DFT results

At the r²SCAN level, ZrTi4N5 (space group Immm) (-1% biaxial strain in the (001) plane) shows a longest distance from N to its first shell of neighbours of 2.227 Å and a strain normal to the (001) plane of 0.665 %. According to rSCAN, Cr2 P4 Ta1 W1 (space group Amm2, No. 38) (at 3 GPa) has a volume of 13.5 Å³/atom. At the MACE-MPA-0 (machine-learned potential) level, Al3 As5 Ga3 N1 (space group Pmm2, No. 25) (-1.6% biaxial strain in the (001) plane) shows a volume of 21.0 Å³/atom. At the GGA-PBEsol level, K2NiF4-type K2CoF4 (space group I4/mmm, No. 139) shows a density of 3.348 g/cm³, a mean distance to the nearest neighbour of 2.177 Å, a lattice constant a of 4.049 Å, a lattice constant c of 12.90 Å and a mean distance from the Co site to its 6 nearest neighbours of 2.014 Å. Experimentally, K2CoF4 (I4/mmm) has a density of 3.22 g/cm³ and a = 4.073, c = 13.087 Å (K2NiF4 type). At the r²SCAN level, Mn2AgAl (space group P4/mmm) (spins alternating (100) planes) (remark: doubtful: it includes the strain energy of another functional's geometry) shows an energy relative to the ferromagnetic start of 57.42 meV per Mn atom. At the rev-vdW-DF2 level, C2 Ge2 Pb1 Si3 (space group P3m1, No. 156) (at 6 GPa) shows a lattice constant a of 3.134 Å, a lattice constant c of 14.64 Å, a density of 6.145 g/cm³ and a mean distance to the nearest neighbour of 2.137 Å. At the LAK level, Co9 Ta2 Ti1 (space group P4/mmm, No. 123) (at 7.5 GPa) shows a volume of 11.7 Å³/atom. According to revPBE+D3(BJ), As2 Ga2 Sr1 (space group P21/c, No. 14) has a hole mass (harmonic mean over directions) of 0.582 m_e. According to MACE-MPA-0+D3(BJ) (machine-learned potential), Y2ZrO5 (space group C2/c) (+2.25% biaxial strain in the (001) plane) has a volume of 14.8 Å³/atom. According to GGA-PBEsol, C2 Hf1 Zr1 (space group P4/mmm, No. 123) has an elastic constant C33 of 524.9 GPa, an elastic constant C44 of 164.1 GPa, a Poisson's ratio (Hill average) of 0.205, a longitudinal speed of sound in a polycrystal of 7.049 km/s, a transverse speed of sound in a polycrystal of 4.293 km/s and an elastic Debye temperature of 608.7 K. At the revPBE level, I1 K10 N3 (space group P-6m2, No. 187) shows a volume of 39.7 Å³/atom. According to GGA-PBE, HfZrVRe3 (space group P63mc) (+1.5% biaxial strain in the (0001) plane) has a density of states within about 0.4 eV of the Fermi level of 0.785 states/eV per atom, an energy relative to the unstrained cell of 9.192 meV/atom and a mean in-plane stress, positive in tension of 5.660 GPa. At the HSE level, Nb2 O5 (space group Pbam, No. 55) shows a computed band gap of 4.01 eV. Experiment gives Nb2 O5 (orthorhombic, Pbam) a band gap of 3.5 eV. According to GLLB-SC, Ga3 Os1 (space group P42/mnm, No. 136) has a hole mass (harmonic mean over directions) of 0.369 m_e. According to DFT-LDA, HfTa3Si4 (space group Pmma) has a volume of 15.6 Å³/atom. At the r²SCAN level, PbSi4C5 (space group R3m) (-1.2% biaxial strain in the (0001) plane) shows a mean electron effective mass of 0.38 m_e. At the GGA-PBE level, FeSbAs (space group Pmn21) (+1% biaxial strain in the (001) plane) shows a longest distance from Fe to its first shell of neighbours of 2.606 Å and a strain normal to the (001) plane of -0.332 %. At the DFT-LDA level, MgHgF4 (space group Cmmm) (-0.8% biaxial strain in the (100) plane) shows a volume of 13.0 Å³/atom. At the GGA-PBEsol level, Al2 As1 Sb1 (space group P-4m2, No. 115) (+1% biaxial strain in the (001) plane) shows a lowest optical phonon at the zone centre (negative if imaginary) of 75.39 cm⁻¹. At the vdW-DF-C09 level, Mg1 Pd3 (space group Cmmm, No. 65) (-2.4% uniaxial strain along [001]) shows a computed band gap of 0.00 eV. At the MACE-MPA-0 (machine-learned potential) level, Zr3MoN4 (space group Cmmm) shows a volume of 11.8 Å³/atom. At the GGA-PBE level, O3 Sr1 Ti1 (space group R3m, No. 160) (on the lattice of BaTiO3) (remark: without LO-TO splitting) shows a highest zone-center phonon frequency of 561 cm-1. Measurements on unstrained O3 Sr1 Ti1 (cubic perovskite, Pm-3m) find a highest zone-centre phonon of 546.1 cm⁻¹ (single crystal, 300 K, FTIR reflectivity). At the GGA-PBE level, SrZnSeTe (space group R3m) shows a volume of 28.4 Å³/atom. At the GGA-PBEsol level, Cu1 Mg1 Se2 (space group Pmn21, No. 31) shows a density of states within about 0.2 eV of the Fermi level of 0.634 states/eV per atom. According to rev-vdW-DF2, orthorhombic GeS (space group Pnma, No. 62) (+3% biaxial strain in the (100) plane) has a hole mass (harmonic mean over directions) of 0.550 m_e, an energy relative to the unstrained cell of 10.27 meV/atom and a mean in-plane stress, positive in tension of 2.536 GPa. When unstrained GeS (orthorhombic layered, Pnma) is measured, the hole mass is 1.59 m_e (along b, 77 K, ARPES). At the GGA-PBEsol level, C1 N1 Nb1 Si1 (space group R3m, No. 160) shows a formation energy of -0.43 eV/atom. According to PET-OMAD-S+D3(BJ) (machine-learned potential), Ga1 N6 Sc3 Y2 (space group C2/m, No. 12) has a formation energy of -1.75 eV/atom. According to vdW-DF-cx, Fe4 Mn1 Ni3 Pt2 (space group Pm, No. 6) (remark: doubtful: it includes the strain energy of another functional's geometry) has a formation energy of -0.07 eV/atom. According to rigid-ion Morse (force field), O2 Zr1 (space group Pca21, No. 29) (+1.2% uniaxial strain along [001]) has an energy relative to the unstrained cell of 2.173 meV/atom and a uniaxial stress, positive in tension of 5.146 GPa. According to PBE+D3(BJ), As1 Br4 Cu1 (space group C2/m, No. 12) has a computed band gap of 0.23 eV. At the GGA-PBE level, Ge1 O8 Si2 Sn1 (space group Cmm2, No. 35) (-3% biaxial strain in the (001) plane) shows a mean electron effective mass of 0.29 m_e. At the HSE06@PBE level, a sheet of SnPtS4 (+1.2% biaxial strain in its plane) shows a computed band gap of 2.16 eV.